Computed values

ordered MnSe₀.₇₅Te₀.₂₅ [Pmm2], -2.4% uniaxial strain parallel to [100]
functional: PBE
mean atomic volume: 20 Å^3/atom

Pt₆FeMn [P4/mmm], +1.5% uniaxial strain parallel to [110]
functional: PBEsol
mean atomic volume: 15 Å^3/atom

AgKH₂O₂ [Pm]
functional: PBEsol
mean atomic volume: 13 Å^3/atom

AlIn₂Sc₂N₅ [R3m], -1.2% (0001) biaxial strain
functional: PET-OMat-S (machine-learned potential)
mean atomic volume: 11 Å^3/atom

HfSe₂ [I4̄2d]
functional: PBEsol
remark: doubtful: it relaxed to a cell whose proportions differ from the given one's by over 8%
mean atomic volume: 31 Å^3/atom

B2 ScMg
functional: PBE
mean atomic volume: 23 Å^3/atom

Hf₂NP [R3̄m]
functional: RPBE
mean atomic volume: 15 Å^3/atom

marcasite-type OsSb₂
functional: PBE
mean atomic volume: 22 Å^3/atom
lab value: volume = 20.95 Å³/atom (diffraction)

Pb₃C₂Ge [Imm2]
functional: optB88-vdW
mean atomic volume: 24 Å^3/atom

ordered CoGe₀.₂₅Si₀.₇₅ [R3], external pressure of 3 GPa
functional: PBE
mean atomic volume: 11 Å^3/atom

TaNbO5 [Pmm2]
functional: SevenNet-0+D3(BJ) (machine-learned potential)
remark: doubtful
mean atomic volume: 13 Å^3/atom

TaSiC₂ [P3m1]
functional: PET-MAD-S 1.6 (machine-learned potential)
mean atomic volume: 12 Å^3/atom